Computed values

When tetragonal Na2KPS4 (I-42m) (on the lattice of Na2TlPS4) is calculated with DFT (r2SCAN), the static k value is 7.4.
When tetragonal YAgOSe (P4/nmm) is calculated with DFT (PBEsol) (remark: doubtful), the static k value is 26.2.
We ran DFT (PBEsol) on monoclinic Ag2H6N2IBr (Pm) and found that its static k value is 7.1.
We ran DFT (PBEsol) on monoclinic ordered Zn1.5Cd0.5OS (C2) (+2% biaxial strain in the (001) plane) (remark: doubtful) and found that its static k value is 11.5.
We ran DFT (r2SCAN) on monoclinic CsKScBiTe4 (P2/m) and found that its static k value is 21.0.
When monoclinic strontium pyrovanadate (C2/m) is calculated with r2SCAN+D3(BJ), the static k value is 8.3.
We ran DFT (r2SCAN) on tetragonal ordered K0.5Li0.5InSe2 (I-4) and found that its static k value is 9.5.
When LiYPdSn (F-43m) is calculated with DFT (PBEsol) (remark: doubtful), the static k value is 26.5.
When trigonal Al2WO6 (P-31m) (-3.6% biaxial strain in the (0001) plane) is calculated with DFT (r2SCAN), the static k value is 20.3.
When K2MgTe2 (Ibam) is calculated with DFT (r2SCAN), the static k value is 7.6.
Experimentally, Mg2SnO4 (alloy, Fd-3m) has a static permittivity of 7.6 (microwave cavity). When monoclinic magnesium orthostannate (C2/m) is calculated with r2SCAN+D3(BJ), the static k value is 7.8.
When hexagonal rubidium dibromoiodide (P63/mmc) is calculated with DFT (PBEsol), the static k value is 5.6.
When orthorhombic copper thiophosphate (Pmn21) (+1.6% biaxial strain in the (001) plane, other dimensions held) is calculated with DFT (PBEsol) (remark: doubtful), the static k value is 11.7.
Measurements on unstrained AlAs (zincblende, F-43m) find a static permittivity of 10.06. When aluminum arsenide (-2% biaxial strain in the (111) plane) is calculated with DFT (r2SCAN), the static k value is 10.0.
When monoclinic AuAlS2 (C2/c) (+0.75% biaxial strain in the (001) plane) is calculated with DFT (r2SCAN), the static k value is 11.9.
We ran DFT (PBEsol) on tetragonal BeNaAgSiSe4 (I-4) and found that its static k value is 9.6.